DFT results

crystal	symmetry	system	method	remark	V/N [Å³ per atom]	lab value
SnCl3Br	Pmn21, No. 31	-	r2SCAN+D3(BJ)	-	32.9	-
D022 VNi3	I4/mmm	+0.8% uniaxial strain along [001]	HSE	-	10.8	unstrained VNi3 (I4/mmm): volume 11.31 Å³/atom (diffraction)
ordered ZrIn0.5Al0.5	I-4m2, No. 119	-	r²SCAN	-	21.1	-
ZnLaPtAu	R3m, No. 160	-	revTPSS	-	20.7	-
Mg2Hf2GeO8	C2, No. 5	-	GGA-PBEsol	-	11.9	-
TiMoGe2Si2	Amm2, No. 38	-	rev-vdW-DF2	-	15.0	-
In3Al2P3As2	Imm2, No. 44	-	N12	-	23.8	-
NaLiZnSe2	P3m1, No. 156	-	MACE-MPA-0 (machine-learned potential)	-	21.8	-
MoFe8	I4/mmm, No. 139	-	GGA-PBEsol	doubtful	11.4	-
La3GeS2	P-3m1	-	PET-OMAD-S (machine-learned potential)	-	26.5	-
KBa2SbO	P4/mmm	-	HSE	-	30.7	-
ordered Mg0.5Zn0.5Se	R3m, No. 160	3 GPa	GGA-PBEsol	-	23.1	-
Ba4Ge3O10	I4/mmm, No. 139	-	rigid-ion Morse (force field)	-	13.1	-
KS	Immm, No. 71	-	PET-OMat-S+D3(BJ) (machine-learned potential)	-	31.7	-
BeCu2Cl4	I-42m, No. 121	8 GPa	GGA-PBEsol	-	16.4	-
Al2InP3	P6322, No. 182	under biaxial strain of -3.6% in the (10-10) plane	PBEsol+D3(BJ)	-	16.5	-
KCaBr3	Cmcm, No. 63	under biaxial strain of -2.25% in the (001) plane	GGA-PBEsol	-	30.4	-
Ru2Al3	I4/mmm, No. 139	-	GGA-PBEsol	-	13.5	-
CdBeZn2S4	P3m1	-	PET-OMat-S (machine-learned potential)	-	20.1	-
Cs2TlInI4	P2/m, No. 10	-	HSE	-	51.6	-
Mg2HgZn2O5	R3m, No. 160	12 GPa	GGA-PBEsol	-	11.7	-
Ca2Sn2GeP	P4mm, No. 99	-	GGA-PBEsol	-	25.8	-
TiAu4	I4/m, No. 87	-1.5% [100] uniaxial strain	r2SCAN-L	-	17.3	-
ordered PbS0.5Se0.5	I41/amd, No. 141	-	LDA	-	26.7	-
SrO2	Immm	-1% uniaxial strain along [100]	LDA	-	14.4	unstrained SrO2 (I4/mmm): volume 13.76 Å³/atom (diffraction)
ZrW2Si6	C222, No. 21	-	MS1	-	14.3	-
NaInTe2	I-42d, No. 122	-	GGA-PBEsol	-	37.5	NaInTe2 (I4/mcm): volume 31.53 Å³/atom (diffraction)
WHfMoO6	P1	-	GGA-PBEsol	not the ground state	18.4	-
fluorite-type CoSi2	Fm-3m	-	LDA	-	12.3	volume 12.87 Å³/atom (diffraction)
RbKAg2Te2	C2/m, No. 12	-	PET-OMAD-S (machine-learned potential)	-	32.2	-
In2PbBi2	C2/m, No. 12	-	GGA-PBEsol	-	28.9	-
ordered CuIn0.2Al0.8	P4/mmm, No. 123	-	r2SCAN+SOC	-	13.8	-